Task: estimate the DFT-LDA result for Au₃VTe₄ (P-43m, No. 215).
Answer: elastic stiffness constant C44 14.80 GPa, νH 0.290, polycrystalline longitudinal sound velocity 2.476 km/s, polycrystalline transverse sound velocity 1.347 km/s and θD^el 147.1 K

Task: estimate the rVV10+SOC result for VMo₂S₃Se₃ (P3m1, No. 156).
Answer: largest magnitude of the atomic orbital moment μL 0.013 μ_B

Task: estimate the DFT-LDA result for SrGe₂BrCl₅ (Cm, No. 8) (remark: doubtful: it includes the strain energy of another functional's geometry).
Answer: formation enthalpy -1.49 eV atom⁻¹

Q: What does HISS give for VPt3 (Pm-3m) (-3% uniaxial strain along [001]) (remark: without LO-TO splitting)?
A: The highest Γ-point phonon frequency is 226 cm⁻¹.

Task: estimate the GGA-PBEsol result for LuVN2 (P63/mmc).
Answer: elastic stiffness constant C44 175.4 GPa, νH 0.220, polycrystalline longitudinal sound velocity 6.907 km/s, polycrystalline transverse sound velocity 4.136 km/s and θD^el 625.4 K

Q: What does GGA-PBEsol give for TiNbMoPt (F-43m, No. 216)?
A: The lowest ω_opt(Γ) (< 0 if imaginary) is 150.1 cm⁻¹.

Task: estimate the HSE06 hybrid DFT result for CsAu₃S₂ (P-3m1, No. 164).
Answer: computed smallest direct gap 3.413 eV

Task: estimate the PBEsol+D3 result for MgHgCdS3 (Imm2).
Answer: average electron effective mass 0.12 mₑ

Task: estimate the LAK result for Pt₂CuAl (P4/mmm, No. 123).
Answer: volume per atom 14.2 Å³ per atom

Task: estimate the GGA-PBEsol result for Mg₇ZnGe₄ (P-43m, No. 215).
Answer: volume per atom 20.9 Å³ per atom

Q: What does PET-OMat-S (machine-learned potential) give for Nb₂MoW (Ama2, No. 40)?
A: The modulus of rigidity (Hill average) is 60.00 GPa, the VRH Young's modulus is 164.6 GPa, the maximum phonon frequency at Γ (simulation cell) is 298.5 cm⁻¹, the E_mix (ref. Nb₃W and Mo₃W, both Pm-3n) is 2.949 meV per atom, the νH is 0.371 and the polycrystalline longitudinal sound velocity is 5.144 km/s.

Q: What does r2SCAN+rVV10 give for HfTi₂Ru (P4/mmm, No. 123)?
A: The formation enthalpy is -0.37 eV atom⁻¹.

Task: estimate the GGA-PBEsol result for Sc₂AlIn (Fm-3m, No. 225).
Answer: K0 78 GPa

Q: What does HSE06+D3(BJ) give for trigonal selenium (P3₁21, No. 152) (+2.25% shear strain between [0001] and [1-100])?
A: The computed smallest direct gap is 1.639 eV, the E_strained − E_unstrained is 1.290 meV per atom and the σ_shear is 0.732 GPa.
In experiments on unstrained Se (P3221), the smallest direct gap is 1.95 eV (at an unstated temperature).

Task: estimate the GGA-PBEsol result for La₂Mn₂O₃Te₂ (I4/mmm, No. 139) (-2.4% biaxial strain in the (100) plane).
Answer: lowest ω_opt(Γ) (< 0 if imaginary) 48.33 cm⁻¹

Q: What does HISS give for ZrAlB₄ (Pmmm, No. 47) (1 + 1 superlattice)?
A: The computed band-gap energy is 0.00 eV.

Task: estimate the GGA-PBEsol result for IrCu₂Al (P2/m, No. 10).
Answer: lowest ω_opt(Γ) (< 0 if imaginary) 45.22 cm⁻¹

Q: What does GGA-PBEsol give for KRb₃Pt₂H₄ (P-4m2, No. 115)?
A: The εs is 7.2.

Task: estimate the PBEsol+SOC result for Lu₂AsTe (R3m, No. 160).
Answer: computed band-gap energy 0.00 eV

Task: estimate the r2SCAN meta-GGA result for SrIrZn (P-6m2, No. 187).
Answer: density of states within about 0.2 eV of the Fermi energy 0.336 states/eV per atom, average electron speed at the Fermi level 6.978 10⁵ m/s, Drude ħω_p (rms average over x, y and z) 4.487 eV, intraband plasma frequency ωp (E ∥ ab) 5.149 eV, bare c-axis plasma frequency ωp,c 2.716 eV and product of resistivity and electron mean free path, averaged over directions 18.43 10⁻¹⁶ Ω m²

Q: What does rev-vdW-DF2 give for Ir4GeSi (P4/mmm)?
A: The formation enthalpy is -0.19 eV atom⁻¹.

Q: What does N12-SX give for CsSnGaCl₆ (P312, No. 149)?
A: The computed band-gap energy is 3.93 eV.

Q: What does PBE0 give for strontium telluride (SrTe) (R3m, No. 160)?
A: The computed band-gap energy is 3.23 eV.
In experiments on SrTe (Fm-3m), the smallest direct gap is 3.6 eV (optical spectroscopy).

Q: What does mBEEF give for MgLaAg₂ (R-3m, No. 166)?
A: The volume per atom is 24.0 Å³ per atom.

Task: estimate the HSE06 hybrid DFT result for Cd₄SSe₂Te (P4/mmm, No. 123).
Answer: density of states within about 0.2 eV of the Fermi energy 0.061 states/eV per atom

Q: What does r2SCAN meta-GGA give for tantala (Ta₂O₅) (Cmmm, No. 65) (+1% biaxial strain in the (001) plane)?
A: The Tr(κL)/3 at room temperature is 11.82 W/m·K and the average lattice thermal conductivity of the isotopically pure crystal at room temperature is 11.83 W/m·K.
Experiment gives Ta2O5 (phase not stated) a thermal conductivity of 0.2 W/(m K) (thin film coating, photothermal displacement).

Q: What does DFT-LDA give for Sn4Se2STe (Cmmm)?
A: The volume per atom is 25.9 Å³ per atom.

Task: estimate the r2SCAN meta-GGA result for CdBe5S5Se (P3m1).
Answer: average electron effective mass 0.85 mₑ

Task: estimate the r2SCAN meta-GGA result for Cd₂InPN₄ (Pmn2₁, No. 31) (remark: without LO-TO splitting).
Answer: highest Γ-point phonon frequency 903 cm⁻¹

Q: What does BLYP give for Sr3Y4O9 (R3) (remark: doubtful: it includes the strain energy of another functional's geometry)?
A: The formation enthalpy is -3.49 eV atom⁻¹.

Task: estimate the r2SCAN meta-GGA result for Sr₄As (Pm-3m, No. 221).
Answer: volume per atom 47.6 Å³ per atom

Task: estimate the HSE06 hybrid DFT result for Cu₃In₂Ge (P6/mmm, No. 191) (on the lattice of Ni3In2Ge).
Answer: computed band-gap energy 0.00 eV